Computed values

Within HSE06, FeCo<sub>2</sub>PdN in P4/mmm, #123 (shear strain of +2.25% between the [110] and [001] directions) is found to have a net magnetization of 1.42 Bohr magnetons per atom.
Within SevenNet-l3i5+D3(BJ) (machine-learned potential), Mg<sub>3</sub>ZnHg<sub>2</sub>O<sub>6</sub> in Pm, #6 is found to have a highest Gamma-point phonon wavenumber of the calculated cell of 712.8 cm^-1 and an alloy formation enthalpy from the R-3m parent compounds Zn<sub>2</sub>HgO<sub>3</sub> and Mg<sub>2</sub>HgO<sub>3</sub> of 0.266 meV per atom.
Within HSE06+D3, SBr in Aea2, #41 (4 GPa) is found to have a lattice parameter a of 13.29 angstrom, a length of lattice vector b of 6.078 angstrom, a lattice constant c of 4.765 angstrom, a mass density of 3.864 g/cm³, an average distance from each atom to its closest neighbor of 2.079 angstrom and a shortest Br nearest-neighbour distance of 2.231 angstrom. Experimentally, SBr (Aea2) has a = 13.49, b = 6.788, c = 5.245 Å (diffraction, on the paper's own axes).
SnSe<sub>2</sub> in R-3m, #166 was studied in AFQMC, where its E<sub>coh</sub> equals 3.297 eV per atom. In experiments on SnSe2 (P-3m1), the cohesive energy is 3.03 eV per atom (heats of formation).
Within PET-OMAD-S (machine-learned potential), MgHgS<sub>2</sub> in P-4m2, #115 is found to have a lowest Γ-point phonon frequency excluding acoustic modes (imaginary reported as negative) of 52.40 cm^-1, a κ<sub>l</sub>,avg (300 K) of 2.344 W/m-K, a κ<sub>L</sub> (⊥ c, 300 K) of 2.841 W/m-K, a c-axis phonon thermal conductivity κ<sub>ph</sub> at T = 300 K of 1.349 W/m-K and a mean κ<sub>lat</sub> of the monoisotopic crystal at T = 300 K of 2.371 W/m-K.
Within PET-OMAD-S (machine-learned potential), W<sub>2</sub>SeO<sub>5</sub> in I4/mmm, #139 is found to have a θ<sub>D</sub> from the mean sound velocity of 492.1 K.
Within r2SCAN, Ag<sub>2</sub>TlPBr<sub>6</sub> in R-3, #148 is found to have a mass density of 4.888 g/cm³, an average distance from each atom to its closest neighbor of 2.726 angstrom, a lattice parameter a of 6.985 angstrom, a lattice constant c of 22.44 angstrom and an avg. NN distance at the Ag site (6 neighbors) of 2.882 angstrom.
CuAgCoBr<sub>4</sub> in I-4, #82 (-1.5% strain applied along the [110] axis) was studied in CHGNet 0.3.0 (machine-learned potential) (remark: without LO-TO splitting), where its maximum zone-center phonon frequency (no LO-TO splitting) equals 174 cm^-1.
LaInS2 in R3m was studied in SCAN0, where its cell volume per atom equals 29.6 Å³ per atom.
Within PBEsol, SrNbNO2 in I4cm (+1% uniaxial strain along [110]) is found to have a cell volume per atom of 13.1 Å³ per atom.
Within r2SCAN+D3(BJ), VOBr in Pmmn, #59 is found to have a net magnetization of 0.67 Bohr magnetons per atom.
Within MS1, TaNbMo3 in I4mm is found to have a cell volume per atom of 16.3 Å³ per atom.